{"formula": "In3GaP4", "sg": "P-43m", "xc": "DD-RSH-CAM with spin-orbit coupling", "calculated VBM–CBM gap [eV]": 1.58, "experiment": "In0.75Ga0.25P (P63mc): band gap = 1.6 eV (nanostructure, 10 K, photoluminescence assigned to band-to-band emission)"}
{"formula": "clinopyroxene CaZnGe2O6", "xc": "DFT-HSE06", "calculated VBM–CBM gap [eV]": 4.51}
{"formula": "Ag2 Hg1 S2 Se2 Sn1", "sg": "C2", "xc": "r²SCANh", "calculated VBM–CBM gap [eV]": 0.67}
{"formula": "As1 Cu1 Ge1 Se1", "sg": "Pca2_1", "xc": "DFT-HSE06", "calculated VBM–CBM gap [eV]": 0.75}
{"formula": "Bi1 Gd1 O8 V2", "sg": "I-4m2", "xc": "DFT-HSE06", "calculated VBM–CBM gap [eV]": 4.25, "experiment": "Bi1 Gd1 O8 V2 (alloy, I41/amd): band gap = 2.6 eV (diffuse reflectance)"}
{"formula": "As1 Te1 Y1", "sg": "Pnma", "xc": "r²SCANh", "calculated VBM–CBM gap [eV]": 0.66}
{"formula": "ordered Na0.75Li0.25GaSi2O6", "sg": "P2", "xc": "DFT-HSE06", "calculated VBM–CBM gap [eV]": 6.41}
{"formula": "alpha-SrSiO3", "sg": "C2/c", "xc": "DFT-HSE06", "calculated VBM–CBM gap [eV]": 6.40}
{"formula": "monoclinic fergusonite LuNbO4", "xc": "DFT-HSE06", "calculated VBM–CBM gap [eV]": 5.30}
{"formula": "Cd1 H1 I1 S1", "sg": "P6_3mc", "xc": "an optimally tuned hybrid with spin-orbit coupling", "calculated VBM–CBM gap [eV]": 3.82}
{"formula": "ordered Mg0.25Cd0.25Zn0.5S", "sg": "I-42m", "xc": "DD-r²SCANH with spin-orbit coupling", "calculated VBM–CBM gap [eV]": 3.85}
{"formula": "Be1 Cu2 Sn1 Te4", "sg": "I-4", "xc": "DFT-HSE06", "calculated VBM–CBM gap [eV]": 0.89}
{"formula": "Ca2 Hf1 O4", "sg": "Pbam", "xc": "DD-RSH-CAM with spin-orbit coupling", "calculated VBM–CBM gap [eV]": 6.98}
{"formula": "Mg3Ru2", "sg": "P4132", "xc": "DFT-r2SCAN", "calculated VBM–CBM gap [eV]": 0.00}
{"formula": "O6 Pd1 Sr1 Te1", "sg": "P312", "xc": "DFT-HSE06", "calculated VBM–CBM gap [eV]": 3.45}
{"formula": "MgAl6O10", "sg": "Cm", "xc": "DD-r²SCANH", "calculated VBM–CBM gap [eV]": 7.60}
{"formula": "Be1 Cs1 F3", "sg": "Pnma", "xc": "HSE06+D3", "calculated VBM–CBM gap [eV]": 9.01}
{"formula": "Sn(SeO4)2", "sg": "C2/c", "xc": "DD-RSH-CAM with spin-orbit coupling", "calculated VBM–CBM gap [eV]": 6.65}
{"formula": "Mg1 O3 Ra2", "sg": "Immm", "xc": "DFT-HSE06", "calculated VBM–CBM gap [eV]": 2.41}
{"formula": "Ca3SnN3", "sg": "R-3", "xc": "DD-r²SCANH with spin-orbit coupling", "calculated VBM–CBM gap [eV]": 2.13}
{"formula": "O7 Sc2 Sn2", "sg": "C2/m", "xc": "DFT-r2SCAN", "calculated VBM–CBM gap [eV]": 3.54}
{"formula": "InSe3", "sg": "P1", "xc": "HSE06+D3", "calculated VBM–CBM gap [eV]": 1.45}
{"formula": "Pb2Bi2Se5", "sg": "P-3m1", "xc": "HSE06+D3", "remark": "without spin-orbit coupling", "calculated VBM–CBM gap [eV]": 0.71}
{"formula": "InSe", "sg": "Pnnm", "xc": "G0W0 with spin-orbit coupling", "calculated VBM–CBM gap [eV]": 1.35, "experiment": "InSe (hexagonal): band gap = 1.32 eV (30 K)"}